* Y3CuAu2 [#164]: PBE average volume per atom 22.8 Å^3/atom
* wurtzite AlP: PBEsol average volume per atom 20.4 Å^3/atom
* cubic ZnSe, under biaxial strain of +1% in the (110) plane: LDA average volume per atom 22.5 Å^3/atom [measured: unstrained ZnSe (F-43m): volume = 22.55 Å³/atom (diffraction)]
* MgZn2S3 [#119]: PBEsol average volume per atom 20.3 Å^3/atom
* AlBAs2 [#115]: PBEsol average volume per atom 18.0 Å^3/atom
* ZnTe [#216], under biaxial strain of -0.5% in the (110) plane: PBEsol+D3(BJ) average volume per atom 26.6 Å^3/atom [measured: unstrained ZnTe (F-43m): volume = 28.08 Å³/atom (diffraction)]
* SnGe4Pb [#119]: r²SCAN average volume per atom 27.7 Å^3/atom
* beta-cristobalite SiO2 [#122], 8 GPa: non-SCC DFTB (tight binding) (remark: doubtful: it relaxed to a cell whose proportions differ from the given one's by over 8%) average volume per atom 10.4 Å^3/atom [measured: SiO2 (P3221) at ambient pressure: volume = 12.56 Å³/atom (298 K, diffraction)]
* wurtzite ZnO, under biaxial strain of +2% in the (0001) plane: PBEsol average volume per atom 12.0 Å^3/atom [measured: unstrained ZnO (P63mc): volume = 11.90 Å³/atom (293 K, diffraction)]
* MgCu2-type YNi2: MACE-MPA-0 (machine-learned potential) average volume per atom 15.5 Å^3/atom [measured: volume = 15.04 Å³/atom (diffraction)]
* hcp Zn [P63/mmc]: r²SCAN average volume per atom 14.6 Å^3/atom [measured: volume = 15.21 Å³/atom (diffraction)]
* antifluorite Li2Se [Fm-3m], -1% biaxial strain in the (111) plane: PET-OMat-S (machine-learned potential) average volume per atom 17.7 Å^3/atom [measured: unstrained Li2Se (Fm-3m): volume = 18.05 Å³/atom (diffraction)]
* beta-brass (CuZn) [#221], under biaxial strain of +2% in the (111) plane: MACE-MPA-0 (machine-learned potential) average volume per atom 13.4 Å^3/atom [measured: unstrained CuZn (Pm-3m): volume = 12.77 Å³/atom (diffraction)]
* CdCS3 [#167]: PBEsol average volume per atom 19.6 Å^3/atom
* hexagonal TaB2, ε_[11-20] = -3.6%, uniaxial: PET-MAD-S 1.6 (machine-learned potential) average volume per atom 9.0 Å^3/atom [measured: unstrained TaB2 (P6/mmm): volume = 8.81 Å³/atom (diffraction)]
* ScPd [#221]: PBEsol average volume per atom 17.5 Å^3/atom [measured: volume = 17.69 Å³/atom (diffraction)]